Li2In2GeSe6 (Cc), on the r2SCAN+rVV10 structure; G0W0 from HSE06; computed bandgap: 2.90 eV [measured: band gap 2.3 eV]
Na3Sn2ClF6 (R-3c), on the r2SCAN structure; G0W0 from HSE06; computed smallest direct band-gap energy E_g,dir: 6.23 eV
cerium dialuminide (Fd3̄m); rev-vdW-DF2; K_0: 74 GPa [measured: bulk modulus 69 GPa]
half-Heusler LiCdP (F-43m); HSEsol; volume: 18.3 A^3/atom
Nb₄AlC₃ (P6₃/mmc); SCAN; lattice parameter a: 3.136 Å; length of lattice vector c: 24.241 Å [measured: a = 3.13, c = 24.12 Å]
Mn₂Mo₃O₈ (P6₃mc); rev-vdW-DF2; lattice parameter a: 5.799 Å; length of lattice vector c: 10.139 Å [measured: a = 5.801, c = 10.273 Å (298 K, X-ray powder diffraction)]
defect chalcopyrite zinc thiogallate; r²SCAN+D4; lattice parameter a: 5.281 Å; length of lattice vector c: 10.339 Å [measured: a = 5.274, c = 10.44 Å (defect chalcopyrite, 298 K, structure assignment uncertain)]
RbSn2Br5 (I4/mcm), on the r2SCAN+rVV10 structure; G0W0 from r²SCAN, plus r²SCAN's shift by spin-orbit coupling; computed smallest direct band-gap energy E_g,dir: 4.07 eV [measured: optical gap 3.08 eV (powder, 295 K, diffuse reflectance)]
neodymium nitride (Fm3̄m); DFT (PBE); lattice parameter a: 5.164 Å [measured: a = 5.14 Å (NaCl type)]
corundum-type Co₄Nb₂O₉; B3LYP; volume: 11.2 A^3/atom [measured: volume 10.96 Å³/atom (diffraction)]
yttrium hexaboride (Pm3̄m); B3LYP; Debye characteristic temperature: 712 K [measured: Debye temperature 706 K (CaB6-type cubic, single crystal, calorimetric, low-temperature specific heat)]
Fe3C-type Pd₃Si; r²SCAN+D3; volume: 14.2 A^3/atom